First-principles data

Task: estimate the DFT-HSE06 result for Nb2MgO6 (space group Pbcn).
Answer: theoretical direct band gap 5.30 eV
As measured, it has an optical gap of 4.2 eV (single crystal, 15 K, optical absorption edge).

Q: What does LAK give for lillianite Bi2Pb3S6 (remark: it relaxed far from the starting structure)?
A: The enthalpy of formation is -0.57 eV/atom.

Q: What does DFT-PBEsol give for α-NiS (space group P63/mmc)?
A: The enthalpy of formation is -0.38 eV/atom.
In the lab, it shows a formation enthalpy of -92.8 kJ/mol (NiAs type, 298 K).

Task: estimate the AM05 result for cubic perovskite MgKF3.
Answer: volume 13.0 Å³ per atom
Measurements on it find a volume of 12.70 Å³/atom (diffraction).

Task: estimate the rev-vdW-DF2 result for NaBH4 (space group P4_2/nmc).
Answer: G_iso 11.6 GPa, E_iso 29.4 GPa and orientation-averaged Poisson's ratio 0.270

Q: What does MS2 give for phenacite (Be2SiO4)?
A: The elastic tensor component C33 is 400 GPa, the elastic tensor component C44 is 89.2 GPa and the elastic tensor component C66 is 95.8 GPa.
Experiment gives Be2SiO4 (R-3) a C33 of 391 GPa and a C44 of 91.4 GPa (phenacite, single crystal, 298 K).

Task: estimate the r2SCAN0 result for InYBa2Se5 (space group Cmc2_1).
Answer: volume 30.2 Å³ per atom
When it is measured, the volume is 29.37 Å³/atom (153 K, diffraction).

Q: What does B3LYP give for hausmannite (Mn3O4)?
A: The volume is 11.5 Å³ per atom.
When it is measured, the volume is 11.21 Å³/atom (diffraction).

Q: What does rev-vdW-DF2 give for Fe4PrP12 (space group Im-3)?
A: The elastic tensor component C33 is 331 GPa, the elastic tensor component C44 is 115 GPa and the elastic tensor component C66 is 115 GPa.

Q: What does RPBE give for perovskite CuKF3 (space group I4/mcm) (remark: without LO-TO splitting)?
A: The maximum zone-center phonon frequency (no LO-TO splitting) is 463 cm-1.

Task: estimate the HSE06, corrected for spin-orbit coupling result for cuprostibite (Cu2Sb).
Answer: enthalpy of formation -0.04 eV/atom
In the lab, it shows a formation enthalpy of -12 kJ/mol (thermochemical compilation).

Q: What does r2SCAN+rVV10 give for chalcopyrite-type SnZnSb2?
A: The lattice parameter a is 6.280 Å and the unit-cell edge length c is 12.601 Å.
Experiment gives it a = 6.273, c = 12.546 Å (chalcopyrite, 298 K).

Task: estimate the r2SCAN+rVV10 result for B2 CoZr (space group Pm-3m).
Answer: spin contribution to the Zr magnetic moment 0.21 μ_B and spin contribution to the Co magnetic moment 1.48 μ_B

Q: What does optB86b-vdW give for CrB-type YSi (space group Cmcm)?
A: The volume is 21.4 Å³ per atom.

Q: What does r2SCAN+rVV10 give for rocksalt RbBr (space group Fm-3m)?
A: The frequency of the q = 0 transverse optical mode is 95.7 cm-1.
In experiments on RbBr (Fm-3m), the zone-centre TO phonon is 90 cm⁻¹ (far-infrared spectroscopy).

Q: What does DFT-r2SCAN give for V4Ba3O13 (space group C2/c)?
A: The E_coh is 6.04 eV/atom.

Task: estimate the r2SCAN, corrected for spin-orbit coupling result for Bi4Pd3Ce3 (space group I-43d).
Answer: enthalpy of formation -0.88 eV/atom

Task: estimate the vdW-DF3-opt2 result for Al4W (space group Cm).
Answer: volume 16.0 Å³ per atom

Q: What does PBE0 give for K2WO4 (space group C2/m)?
A: The lattice parameter a is 12.455 Å, the b-axis lattice constant is 6.198 Å, the unit-cell edge length c is 7.609 Å and the angle β between lattice vectors a and c is 116.23 deg.
In the lab, it shows a = 12.39, b = 6.105, c = 7.56 Å (crystal structure determination, on the paper's own axes).

Q: What does HSEsol give for beta-FeSe (space group P4/nmm) (remark: in its own antiferromagnetic order)?
A: The magnetic moment per atom is 0.00 Bohr magnetons per atom.

Task: estimate the DFT-PBE result for Cr5Ge3 (space group I4/mcm) (remark: in its own antiferromagnetic order).
Answer: magnetic moment per atom 0.00 Bohr magnetons per atom

Q: What does B3LYP give for alpha-ZnLiPO4 (remark: of the electrons alone, at long wavelengths)?
A: The refractive index is 1.57 and the Δn is 0.00933.

Task: estimate the HSEsol result for NaCl-type NaI.
Answer: high-frequency dielectric constant 3.24
As measured, it has an electronic permittivity of 2.96.

Task: estimate the rev-vdW-DF2 result for SnZrS3 (space group Pnma) (remark: without LO-TO splitting).
Answer: maximum zone-center phonon frequency (no LO-TO splitting) 328 cm-1
When it is measured, the highest zone-centre phonon is 331.5 cm⁻¹ (single crystal, 5 K, Raman).

Task: estimate the DFT-PBEsol result for rocksalt TiC.
Answer: enthalpy of formation -0.91 eV/atom
Experiment gives it a formation enthalpy of -184.5 kJ/mol (298 K).

Task: estimate the G0W0@r2SCAN, plus r2SCAN's shift by spin-orbit coupling result for chalcopyrite ZnGeP2 (space group I-42d) (on the r2SCAN structure).
Answer: theoretical band gap 1.98 eV
Measurements on it find a band gap of 2.2 eV.

Q: What does PET-OMat, Reuss's bound at 300 K, on a structure that the potential relaxed and DFT didn't give for marcasite-type FeSe2 (space group Pnnm)?
A: The incompressibility is 115 GPa.
In experiments on it, the bulk modulus is 114.1 GPa (marcasite-type orthorhombic, single crystal, 300 K, single-crystal X-ray microdiffraction in diamond anvil cell).

Q: What does r2SCANh give for ilmenite TiFeO3 (space group R-3)?
A: The spin contribution to the Fe magnetic moment is 3.42 μ_B.
Measurements on it find an ordered moment of 4 μB (for Fe, approximate, neutron diffraction).

Q: What does r2SCANh give for KAg2SbS3 (space group P-1)?
A: The theoretical direct band gap is 2.65 eV.

Task: estimate the BLYP result for rocksalt EuTe (space group Fm-3m).
Answer: frequency of the q = 0 transverse optical mode 92.2 cm-1
As measured, it has a zone-centre TO phonon of 102.3 cm⁻¹ (IR measurements).

Q: What does HSEsol give for Ni2ZrAl (space group Fm-3m)?
A: The volume is 13.7 Å³ per atom.

Task: estimate the optB86b-vdW result for tetragonal Fe2B (space group I4/mcm).
Answer: spin contribution to the Fe magnetic moment 1.81 μ_B
As measured, it has an ordered moment of 1.9 μB (tetragonal CuAl2-type, for Fe).